When AlGaO3 [R32] (under biaxial strain of +1% in the (0001) plane) is calculated with LDA, the cell volume per atom is 9.2 A^3/atom.

We ran EAM (force field) on CuPt7 [Fm-3m] and found that its cell volume per atom is 14.5 A^3/atom. Measurements on it find a volume of 14.77 Å³/atom (diffraction).

We ran LDA on GeSb2Te7Y2 [P3m1] (under biaxial strain of -3% in the (0001) plane) and found that its cell volume per atom is 29.4 A^3/atom.

We ran rev-vdW-DF2 on 2H-SSeW (under biaxial strain of +2% in the (0001) plane) and found that its cell volume per atom is 19.8 A^3/atom.